DFT results

Task: estimate the PBEsol+DMFT result for ScNi2Sb in P63/mmc.
Answer: largest lasting moment of a d shell in the paramagnet 0.064 μB, largest instantaneous moment of a d shell 0.968 μB and mass enhancement of the quasiparticles 1.237

Q: What does PET-MAD-S 1.6 (machine-learned potential) give for Mg2Ti4CN in P-3m1, #164?
A: The shear modulus (Hill average) is 66.65 GPa, the Young's modulus (Hill average) is 164.6 GPa, the elastic constant C11 is 218.1 GPa, the elastic constant C12 is 45.46 GPa, the elastic constant C13 is 52.27 GPa and the elastic constant C33 is 196.1 GPa.

Task: estimate the r2SCAN+SOC result for the (10-11) surface plane of KTaO3 (potassium metatantalate) in R-3, #148 (13.6 Å film).
Answer: electron affinity 1.3 eV

Task: estimate the r2SCAN meta-GGA result for LiSbS2 in R-3, #148.
Answer: lattice constant a 14.02 Å and lattice constant c 9.395 Å
Experimentally, LiSbS2 (R-3) has a = 13.902, c = 9.207 Å (experimental cell quoted from the ICSD).

Q: What does HSE06 hybrid DFT give for the (001) surface plane of Ti3CuAl2 in P2/m, #10 (13.7 Å film) (remark: doubtful: it includes the strain energy of another functional's geometry)?
A: The surface energy is 2.0 J/m2.

Q: What does WC give for Ta2MoPd in P4/mmm?
A: The density of states within about 0.2 eV of the Fermi level is 0.829 states/eV per atom and the mean Fermi velocity is 4.227 10⁵ m/s.

Task: estimate the HISS result for the (010) surface plane of Cd3ZnSe3Te in Cm, #8 (8.6 Å film).
Answer: ionization potential 6.5 eV

Q: What does GGA-PBEsol give for Zr8N2O in C2/m, #12?
A: The density of states within about 0.4 eV of the Fermi level is 0.631 states/eV per atom.

Task: estimate the r2SCAN meta-GGA result for a Mn substitutional (MnFe) in bcc elemental iron (1 in 32).
Answer: lattice constant a 2.872 Å, mean distance from the doped site to its 8 nearest neighbours 2.526 Å and change in volume per atom 0.796 %

Q: What does DFT-LDA give for Fe2Se3 (diiron triselenide) in R-3c, #167?
A: The density of states within about 0.4 eV of the Fermi level is 0.884 states/eV per atom.

Task: estimate the PET-OMat-S (machine-learned potential) result for TaTi2Fe3As3 in Amm2.
Answer: bulk modulus 163 GPa

Task: estimate the r2SCAN+rVV10 result for a neutral Sc vacancy (VSc) (6-fold site) in Sc3C2Sb in P63/mmc, #194 (36-atom cell, from the pure elements).
Answer: formation energy 8.9 eV